Compound; Symmetry; System; observed; Method; Atomic volume [Å^3/atom]
Mg3PAs; Pmm2; -3% biaxial strain in the (010) plane; -; DFT-LDA; 21.6
HfMoN2; P-6m2; +1.2% biaxial strain in the (11-20) plane; -; GGA-PBE; 11.2
orthorhombic BaBiO2Cl; #63; +2% (001) biaxial strain; -; DFT-LDA; 21.1
tetragonal LaVO4; -; -; LaVO4 (P21/c): volume 13.90 Å³/atom (293 K, diffraction); GGA-PBE; 15.5
trigonal TiTaNb2Co8; #156; -; -; SevenNet-0 (machine-learned potential); 12.6
orthorhombic InLi3Se2; #67; -; -; GGA-PBEsol; 29.2
tetragonal BaYAs; #139; +1% (110) biaxial strain; -; GGA-PBE; 29.6
chalcopyrite AgGaTe2; -; -; volume 29.51 Å³/atom (diffraction); PET-OMAD-S (machine-learned potential); 30.0
rhombohedral Sn2GeSiO8; #160; -; -; GGA-PBE; 23.9
trigonal W2Mo; #164; -1.5% (0001) biaxial strain; -; PET-MAD-S 1.6 (machine-learned potential); 15.6
monoclinic In7P4As2Sb; #8; -; -; GFN1-xTB (tight binding); 27.9
trigonal CdCuS2; #156; -; -; AM05; 20.8
trigonal HfWVC3; #164; -; -; GGA-PBE; 10.6
BaCaZr2O6; Amm2; -; -; GGA-PBEsol; 14.3
tetragonal Fe3Ni5Zn2; #123; -; -; GGA-PBE; 11.6
MgGeO3; R32; -; MgGeO3 (C2/c): volume 10.88 Å³/atom (293 K, diffraction); SevenNet-l3i5 (machine-learned potential); 10.0